Simulation summary

Compound	Space group	Case	Theory	Remark	Result	lab value
calcium fluoride	Fm3̄m	-	DFT (PBE)	without LO-TO splitting	maximum zone-center phonon frequency (no LO-TO splitting) 307 cm⁻¹	highest zone-centre phonon 320 cm⁻¹ (fluorite, Raman spectroscopy)
Pb3HfTi2O9	Cmm2	-	DFT (PBE)	doubtful: it includes the strain energy of another functional's geometry	heat of formation -2.38 eV atom⁻¹	-
MoSSe	P6̄m2	[0001] axis strained by +1%, remaining dimensions unchanged	GFN1-xTB (tight binding)	doubtful: it relaxed to a cell whose proportions differ from the given one's by over 8%; without LO-TO splitting	maximum zone-center phonon frequency (no LO-TO splitting) 390 cm⁻¹	MoSSe (P3m1): highest zone-centre phonon 442 cm⁻¹ (film, 1 layer, 10 K, Raman)
ordered Ga₀.₅Al₀.₅N	P4/mmm	-	PBEsol0	-	calculated electronic band gap 3.14 eV	-